When Sc₄In₃N₇ in C2/m, #12 (uniaxial strain ∥ [010]: -1%) is calculated with optB88-vdW, the electron band mass is 0.92 m_0.

We ran rev-vdW-DF2 on cubic double perovskite BYNO (under biaxial strain of -2% in the (111) plane) and found that its electron band mass is 0.61 m_0.

We ran PBEsol on Sr₂Ag₂AsBi in P-6m2, #187 and found that its heat of formation is -0.68 eV atom⁻¹.

We ran GFN1-xTB (tight binding) on ordered GaP₀.₅As₀.₅ in P-4m2, #115 (under biaxial strain of +1% in the (100) plane) and found that its mean atomic volume is 23.6 Å³/atom.

We ran PBE on RuCo₂NiSi₈ in C2/m, #12 (under biaxial strain of -0.5% in the (010) plane) (remark: doubtful: the average over energy may be far from the value at the Fermi level itself, and can even change the other way) and found that its DOS near EF (about ±0.4 eV) is 0.370 states/eV per atom.

When MoSiC2 in P3m1 (+3% biaxial strain in the (10-10) plane) is calculated with PET-MAD-S 1.6 (machine-learned potential), the min. optical phonon freq. at Γ (imag. as negative) is 165.2 1/cm.

When CoPd in P-6m2, #187 is calculated with MACE-MPA-0 (machine-learned potential), the mean atomic volume is 13.4 Å³/atom.

When RbGeBrI₂ in Cm, #8 (uniaxial strain ∥ [001]: +3.6%, transverse dimensions constant) is calculated with PBE0, the theoretical minimum vertical band gap is 2.200 eV.

We ran PBE on Fe₇Co₄Ni₃ in P4/mmm, #123 and found that its a-axis length is 2.697 Å, its unit-cell parameter c is 22.16 Å, its mass density is 8.269 g/cm3, its ⟨dNN⟩ is 2.470 Å, its shortest Co–neighbor distance in the first coordination shell is 2.433 Å and its longest Co–X distance (X = first-shell neighbor) is 3.073 Å.

We ran PBEsol on PdNi in C2/m, #12 and found that its a-axis length is 8.757 Å, its b-axis length is 2.665 Å, its unit-cell parameter c is 8.889 Å, its mass density is 10.85 g/cm3, its ⟨dNN⟩ is 2.516 Å and its lattice angle β of the conventional cell is 103.0 degrees.

When TaWS₃Se in P3m1, #156 (under biaxial strain of +2% in the (0001) plane) is calculated with LDA+SOC, the theoretical bandgap energy is 0.00 eV.

We ran PBE on NbVO₅ in Cc, #9 (uniaxial strain ∥ [001]: +1.5%) and found that its energy difference ΔE with respect to the unstrained lattice is 0.734 meV atom⁻¹ and its σ_uniaxial (tensile > 0) is 1.590 GPa.

When GaBAs2 in P-4m2 is calculated with optB88-vdW (remark: doubtful), the electron band mass is 0.25 m_0.

We ran PBEsol on ordered PbSe₀.₅Te₀.₅ in C2/m, #12 (R-3m configuration) and found that its mean atomic volume is 30.8 Å³/atom.

We ran MACE-MPA-0+D3(BJ) (machine-learned potential) on PbSiPAs in R3m and found that its min. optical phonon freq. at Γ (imag. as negative) is 12.10 1/cm.

When ordered Ba₀.₅Sr₀.₅RuO₃ in Imm2, #44 (under biaxial strain of -1% in the (001) plane) is calculated with LDA, the spin polarisation near the Fermi level is 3.96 %, the largest atomic spin magnetic moment is 0.453 μB, the energy difference ΔE with respect to the unstrained lattice is 2.357 meV atom⁻¹ and the mean in-plane stress σ∥ (positive = tensile) is -3.084 GPa.

When Ba₃TaTi₂O₉ in P4/mmm, #123 is calculated with SevenNet-l3i5 (machine-learned potential) (remark: without LO-TO splitting), the highest optical phonon frequency at Γ is 587 1/cm.

We ran HSEsol on ScGa₂AlO₆ in Cm, #8 and found that its theoretical bandgap energy is 5.28 eV.

When MgZnNF in P-6m2, #187 is calculated with PET-MAD-S 1.6+D3(BJ) (machine-learned potential) (remark: without LO-TO splitting), the highest optical phonon frequency at Γ is 460 1/cm.

When RbTiSSe in Pmm2, #25 (lattice parameters set to KTiSSe values) is calculated with PBE, the magnetic moment per atom is 0.25 μB per atom.

When NbFeB in Fmmm, #69 is calculated with PET-OMat-S (machine-learned potential), the highest Γ-point phonon frequency of the simulation cell is 638.0 1/cm.

When AgNiO2 (R-3m) at ambient pressure is measured, the volume is 11.45 Å³/atom (diffraction). When silver nickelate in R-3m, #166 (under 5 GPa pressure) is calculated with PBE, the mean atomic volume is 10.6 Å³/atom.

Experiment gives ZnF2 (P42/mnm) a volume of 11.56 Å³/atom (293 K, diffraction). We ran PET-OMAD-S (machine-learned potential) on rutile zinc fluoride and found that its mean atomic volume is 11.6 Å³/atom.

When In4PbTe3 in I4/mcm is calculated with LDA, the mean atomic volume is 28.7 Å³/atom.